hexagonal Laves phase TaCr2, pressurized to 20 GPa by GGA-PBEsol (remark: without LO-TO splitting) → top zone-centre optical mode 447 cm⁻¹
AuO2 in Fd-3m by MACE-MPA-0 (machine-learned potential) (remark: without LO-TO splitting) → top zone-centre optical mode 489 cm⁻¹
silicon carbide in Pmm2 by PET-MAD-S 1.6 (machine-learned potential) (remark: without LO-TO splitting) → top zone-centre optical mode 947 cm⁻¹; vs observed: SiC (3-layer polytype, F-43m): highest zone-centre phonon = 795 cm⁻¹ (Raman)
sodium silver fluoride Na3Ag2F5 in I4/mmm by SevenNet-l3i5 (machine-learned potential) (remark: without LO-TO splitting) → top zone-centre optical mode 341 cm⁻¹
AlP in F-43m, on the lattice of AlAs by PBE+D3 (remark: without LO-TO splitting) → top zone-centre optical mode 378 cm⁻¹; vs observed: unstrained AlP (zincblende, F-43m): zone-centre TO phonon = 54.5 meV
HgBe3S2Se2 in P3m1 by GGA-PBEsol (remark: without LO-TO splitting) → top zone-centre optical mode 626 cm⁻¹
ordered Al0.25In0.75As in P-43m, using the AlGa3As4 cell parameters by GGA-PBEsol (remark: without LO-TO splitting) → top zone-centre optical mode 412 cm⁻¹
CdSnO3 in R32 by GGA-PBE (remark: without LO-TO splitting) → top zone-centre optical mode 601 cm⁻¹
silver copper bromide Ag2CuBr3 in P-3m1 by PET-MAD-S 1.6 (machine-learned potential) (remark: without LO-TO splitting) → top zone-centre optical mode 148 cm⁻¹
ordered Si0.5Ge0.5O2 in I4_1md by PET-MAD-S 1.6 (machine-learned potential) (remark: without LO-TO splitting) → top zone-centre optical mode 897 cm⁻¹
NaAuTe in P4/nmm by GGA-PBE (remark: without LO-TO splitting) → top zone-centre optical mode 144 cm⁻¹
gold aluminum bromide AuAlBr4 in Cmmm by PET-OMAD-S+D3(BJ) (machine-learned potential) (remark: without LO-TO splitting) → top zone-centre optical mode 319 cm⁻¹